crystal & space group & system & experimental value & functional & remark & result \\
\hline
MgVP₂ & P6₃/mmc & - & - & PBE & - & magnetic moment 0.2 Bohr magnetons per atom \\
MoWS2Se2 & P-6m2 & 1 + 1 superlattice & - & GFN1-xTB (tight binding) & doubtful: it relaxed to a cell whose proportions differ from the given one's by over 8% & bulk modulus K 56 GPa \\
AuNiPdSn & P3m1 & - & - & PET-OMat-S (machine-learned potential) & - & volume per atom 19 Å3/atom \\
ZrSnSi₄C₂Ge₄ & Pmm2 & 1/1 superlattice & - & PBE & - & formation energy from the elements 0.2 eV/atom \\
ZrS₂ (zirconium disulfide) & - & atomically thin sheet, 2L, θ = 180°, S aligned over a deeper S atom & - & PBE+D3(BJ) & - & calculated smallest direct gap 1.634 eV \\
WMoSe₄ & P6̄m2 & - & Mo0.5W0.5Se2 (monolayer, P63/mmc): optical gap = 1.65 eV (monolayer, 12 K, photoluminescence) & rev-vdW-DF2 & - & calculated band-gap energy 0.9 eV \\
WS2 & P63/mmc & - & - & GLLB-SC & - & CBM effective mass 0.52 mₑ \\
PtClBr & - & atomically thin sheet & - & PW91 & doubtful: it includes the strain energy of another functional's geometry & formation energy from the elements 0.0 eV/atom \\
Pd (palladium) & Fm3̄m & - & - & r²SCAN+rVV10 & doubtful & density of states within about 0.4 eV of the Fermi energy 1.576 states/eV per atom \\
Al₂TeSe & - & atomically thin sheet, bilayer, 180° twist, Se above a hollow site & - & PBE+D3(BJ) & - & calculated band-gap energy 1.4 eV \\
GaB₂N₃ & P3m1 & - & - & HSE06@PBE & - & calculated band-gap energy 4.0 eV \\
HfZrS2Te2 & Pm & - & - & PBE+D3(BJ) & - & mass density 6.464 g/cc; avg. NN distance r_NN 2.646 Å; unit-cell parameter a 6.232 Å; b lattice parameter 3.745 Å; c lattice constant 6.483 Å; angle between the a and c axes of the conventional cell 90.01 deg \\
TiGaAl2Sb2As2 & Pmm2 & 4 + 4 superlattice & - & PET-OMat-S (machine-learned potential) & - & volume per atom 27 Å3/atom \\
K₂TeCl₆ (potassium hexachlorotellurate) & Fm3̄m & - & - & PBE & - & CBM effective mass 0.45 mₑ \\
TaVNbCN₂ & Amm2 & 1/1 superlattice & - & PET-MAD-S 1.6 (machine-learned potential) & - & G_Hill 148.1 GPa; E_Hill 373.2 GPa; polycrystalline Poisson's ratio ν (Hill average) 0.260; v_L (polycrystal) 7.016 km/s; S-wave velocity of the polycrystalline material 3.997 km/s; Debye temperature from elastic constants 596.7 K \\
ZrTiSe₄ & P3̄m1 & 2/2 superlattice & - & PBE+D3(BJ) & - & mass density 5.637 g/cc; avg. NN distance r_NN 2.617 Å; unit-cell parameter a 3.614 Å; c lattice constant 23.70 Å; average nearest-neighbor distance around Zr (CN = 6) 2.665 Å; average nearest-neighbor distance around Ti (CN = 6) 2.570 Å \\